With rigid-ion Morse (force field), we obtain for BaCaTi2O6 (space group No. 38) (remark: doubtful) a volume of 12.1 Å³/atom.

Calculations on YAgOS (space group I-4m2) (at 6 GPa) with GGA-PBE yield a volume of 17.2 Å³/atom.

Calculations on ordered InP0.8As0.2 (space group No. 44) (+1.5% uniaxial strain parallel to [010]) with PBE+D4 yield a volume of 26.5 Å³/atom.

With SevenNet-0 (machine-learned potential), we obtain for Y2GeSiO7 (space group Cm) a volume of 14.0 Å³/atom.

With vdW-DF, we obtain for HfZrTi2Si4 (space group Pm) a volume of 16.8 Å³/atom.

Calculations on TaO2F (space group No. 131) (pressure: 4.5 GPa) with WC yield a volume of 14.7 Å³/atom.

With GGA-PBE, we obtain for CaF2-type NiSi2 (pressure: 4.5 GPa) a volume of 13.1 Å³/atom. Measurements on NiSi2 (Fm-3m) at ambient pressure find a volume of 13.17 Å³/atom (diffraction).

Calculations on TaSi5C6 (space group No. 156) (+1% (0001) biaxial strain) with GGA-PBE yield a volume of 11.4 Å³/atom.